Calculated properties

Task: estimate the r2SCAN result for VPd [P4/mmm].
Answer: formation energy -0.19 eV/atom

Task: estimate the DSH result for ordered Mg0.5Zn0.5O [P6_3mc, #186] (pressure: 9 GPa).
Answer: computed smallest direct gap 5.108 eV
As measured, Mg0.5Zn0.5O (alloy, P63mc) has a band gap of 4.5 eV (film).